First-principles data

When Cd2Se3Sn2Te (Pmmm, no. 47) is calculated with PET-OMAD-S (machine-learned potential), the volume is 25 Å³ per atom.

We ran PET-OMAD-S (machine-learned potential) on B20 CoSi (P2_13, no. 198) and found that its volume is 11 Å³ per atom.

When Mo3NbO8 (P2/m, no. 10) is calculated with DFT-PBE, the volume is 12 Å³ per atom.

When CoO2Pt delafossite is calculated with DFT (r2SCAN), the volume is 10 Å³ per atom.

We ran PBE+D3(BJ) on MoS4W (R3m, no. 160) (+0.75% isotropic strain within the (0001) plane) and found that its volume is 17 Å³ per atom.

When HgNa2O2 (I4/mmm, no. 139) is calculated with DFT-PBE, the volume is 16 Å³ per atom. As measured, it has a volume of 15.49 Å³/atom (diffraction).

We ran PET-OMat-S (machine-learned potential) on C2TiW (P-6m2, no. 187) and found that its volume is 12 Å³ per atom.

When GeTi (F-43m, no. 216) is calculated with RPBE, the volume is 26 Å³ per atom.

When hexagonal close-packed Li is calculated with DFT-PBEsol, the volume is 20 Å³ per atom. As measured, it has a volume of 21.34 Å³/atom (78 K, diffraction).

We ran DFT-PBEsol on HfSnO4 (R-3m) and found that its volume is 11 Å³ per atom.

When CdHgSeTe (P3m1, no. 156) is calculated with Stillinger-Weber (force field), the volume is 31 Å³ per atom.

When Cl5O4Re2 (P1, no. 1) (+1.5% isotropic strain within the (001) plane) is calculated with rev-vdW-DF2, the volume is 22 Å³ per atom. Experimentally, unstrained Cl5O4Re2 (P1) has a volume of 22.82 Å³/atom (diffraction).

When BaO6SbTa (F-43m, no. 216) is calculated with LAK, the volume is 14 Å³ per atom.

When MoS2Se2W (P3m1, no. 156) is calculated with PET-MAD-S 1.6+D3(BJ) (machine-learned potential), the volume is 19 Å³ per atom.

When C2NbTa (P-3m1, no. 164) is calculated with DFT-PBE, the volume is 12 Å³ per atom.

We ran DFT (r2SCAN) on NNbSiV (R3m, no. 160) and found that its volume is 13 Å³ per atom.

We ran PET-OMAD-S (machine-learned potential) on phenacite-type Ge3N4 (P63/m before relaxation) and found that its volume is 12 Å³ per atom.

When Cd3Mg3S8Zn2 (Pm, no. 6) is calculated with DFT (LDA), the volume is 22 Å³ per atom.

When AsPTa2 (Imm2, no. 44) (-0.8% isotropic strain within the (100) plane) is calculated with MACE-MPA-0 (machine-learned potential), the volume is 16 Å³ per atom.

When CoW2Ge3Si3 (I4mm) is calculated with DFT (r2SCAN), the volume is 14 Å³ per atom.

We ran DFT-PBEsol on AuAgZn6 (R-3m) and found that its volume is 14 Å³ per atom.

We ran rVV10 on litharge (OPb) and found that its volume is 21 Å³ per atom. Measurements on OPb (P4/nmm) find a volume of 19.83 Å³/atom (295 K, diffraction).

We ran SevenNet-0+D3(BJ) (machine-learned potential) on O6PbSr2Ti (I4/m, no. 87) and found that its volume is 13 Å³ per atom.

We ran DFT (r2SCAN) on O2SnSr (P4mm, no. 99) (remark: doubtful: it relaxed to a cell whose proportions differ from the given one's by over 8%) and found that its volume is 18 Å³ per atom.

When CoPd (P-6m2) (+1.2% uniaxial strain along [11-20]) is calculated with PET-OMat-S (machine-learned potential), the volume is 13 Å³ per atom.

We ran PET-OMat-S (machine-learned potential) on Ge3Si (P-4m2, no. 115) (uniaxial strain ∥ [001]: +1%) and found that its volume is 23 Å³ per atom.

When N3TiZr2 (Immm, no. 71) is calculated with SevenNet-l3i5 (machine-learned potential), the volume is 11 Å³ per atom.

When PbZnSSe (Amm2) is calculated with DFT (LDA), the volume is 22 Å³ per atom.

We ran PET-OMAD-S (machine-learned potential) on C2Hf3N (C2/m, no. 12) (+0.75% isotropic strain within the (010) plane) and found that its volume is 12 Å³ per atom.

When B19 IrMo (Pmma, no. 51) (uniaxial strain ∥ [010]: -1%) is calculated with SevenNet-0 (machine-learned potential), the volume is 15 Å³ per atom. Experimentally, unstrained IrMo (Pmma) has a volume of 14.64 Å³/atom (diffraction).

We ran LAK on SnGeSi (Imm2) (+3% uniaxial strain along [100]) and found that its volume is 27 Å³ per atom.

We ran DFT-PBE on MoW (Cmme, no. 67) and found that its volume is 16 Å³ per atom.